Simulation summary

DFT (r2SCAN) gives SnSe [P42/mmc] (on the lattice of PtSe) a Fermi velocity averaged over the Fermi surface of 6.471 10⁵ m/s, a second-order elastic constant C11 of 84.49 GPa, a second-order elastic constant C12 of 175.4 GPa, a second-order elastic constant C13 of 212.4 GPa, a second-order elastic constant C33 of 312.9 GPa and a second-order elastic constant C44 of -72.60 GPa.

vdW-DF-C09 predicts that ZrHfN2 [No. 187] (+2.4% [0001] uniaxial strain) (remark: doubtful) has a Fermi velocity averaged over the Fermi surface of 5.696 10⁵ m/s.

DFT (PBEsol) gives B2 IrAl [No. 221] a Fermi velocity averaged over the Fermi surface of 4.637 10⁵ m/s.

revPBE predicts that GaCuO2 [No. 156] (under 6 GPa pressure) has a Fermi velocity averaged over the Fermi surface of 1.122 10⁵ m/s.

DFT (PBEsol) gives NiAs-type CrSb [No. 194] (NM calculation) (remark: doubtful) a Fermi velocity averaged over the Fermi surface of 1.923 10⁵ m/s.

In the lab, unstrained GaFe3 (Fm-3m) shows an ordered moment of 2.5 μB (for Fe). DFT (PBEsol) gives L12 GaFe3 [No. 221] (-1.5% [001] uniaxial strain) a Fermi velocity averaged over the Fermi surface of 2.786 10⁵ m/s, a maximum local spin moment of 2.388 μ_B, a strain energy Es of 0.441 meV per atom and a uniaxial normal stress (compression negative) of -0.706 GPa.

DFT (r2SCAN) predicts that GaSrSi2 [No. 123] (under 0.5 GPa pressure) (remark: doubtful) has a Fermi velocity averaged over the Fermi surface of 6.675 10⁵ m/s.

DFT (PBEsol) gives Cu2AgPd [No. 123] (remark: doubtful) a Fermi velocity averaged over the Fermi surface of 8.254 10⁵ m/s.